With r2SCAN+rVV10, we obtain for UBa$_{2}$K$_{2}$S$_{6}$ [C2/m, no. 12] a distance to the next valence band of 0.24 eV.
Calculations on CaLaPtAu [Amm2] with r²SCAN yield a unscreened plasma energy of free electrons of 4.02 eV, a least unscreened plasma energy over polarisations of 3.29 eV, a lowest plasmon of 11.30 eV, a sunlight absorbed by an opaque piece of 45 %, a daylight through a 10 nm film of 40 % and a width of hyperbolic range of 0.00 eV.
Calculations on La2Ru2Sn2C [C2/m] with r²SCAN yield a computed band gap with spin-orbit coupling of 0.00 eV.
Calculations on C13H18N4O2 [P-1] with r2SCAN+rVV10 yield a distance to the next valence band of 0.00 eV.
Calculations on Ba$_{3}$P$_{3}$O$_{10}$Br [P2$_{1}$2$_{1}$2$_{1}$, no. 19] with r2SCAN with spin–orbit coupling yield a valence spin splitting of 8 meV, a valence spin splitting coefficient α of 0.05 eV Å and a conduction spin splitting of 0.00 meV.
With r²SCAN, we obtain for Pd$_{3}$BaGe [Imma, no. 74] an interband ε2 (3 eV) of 9.7 and an interband ε2 (5 eV) of 4.6.
Calculations on ZnO$_{2}$H$_{2}$ [P2$_{1}$2$_{1}$2$_{1}$, no. 19] with r2SCAN shifted to the HSE06 gap yield an onset of direct absorption at 1 per μm of 5.03 eV, a computed onset above band gap of 0.04 eV, an onset of direct absorption at 10 per μm of 5.70 eV, a direct absorption at 589 nm of 0.00 per μm and an efficiency of an ideal solar cell 0.5 μm thick by direct absorption of 0.0 %.
With r2SCAN+rVV10, we obtain for Bi$_{4}$Sn$_{4}$Ba$_{3}$ [Immm, no. 71] a resistivity times mean free path along worst axis of 50.9 ×10⁻¹⁶ Ω m².
With r²SCAN, we obtain for Sn$_{2}$GaBa$_{2}$ [C2/m, no. 12] a bulk modulus of 31 GPa.
Calculations on Pt$_{2}$PdCdO$_{6}$ [Cmmm, no. 65] with r²SCAN yield an electron mass (along c) of 2.4 m_e, an electron mass (along b) of 3.6 m_e and an electron mass (along a) of 5.8 m_e.
Calculations on C3H10CdNO7P [Cc, monoclinic] with r2SCAN+rVV10 yield a volume of 8.6 Å³/atom. As measured, it has a volume of 8.83 Å³/atom (153 K, diffraction).
With r²SCAN, we obtain for InPd$_{5}$ [Cmmm, no. 65] a colour CIELAB (L*) of 83, a colour CIELAB (a*) of 1, a colour CIELAB (b*) of 5 and a colour CIELAB (C*) of 5.
With r2SCAN+rVV10, we obtain for CeTe$_{4}$Br$_{6}$ [C2/m, no. 12] a hole mass (along b) of 0.68 m_e, a hole mass (at 13° from the normal to the bc plane) of 2.0 m_e and a hole mass (at 13° from c) of 5.2 m_e.
With r²SCAN, we obtain for AuCoSe$_{4}$ [P2/m, no. 10] a permittivity at 633 nm (ε1) of 11 and a permittivity at 633 nm (ε2) of 20.
Calculations on Mn$_{2}$Sb$_{3}$O$_{6}$Cl [P2/c, no. 13] with r2SCAN+U+rVV10 yield an energy above hull of 0.0 meV/atom, a density of 5.04 g/cm³ and a formation energy with spin-orbit coupling of -1.663 eV/atom.
With r²SCAN, we obtain for MgInGa [Amm2] a bulk modulus of 50 GPa.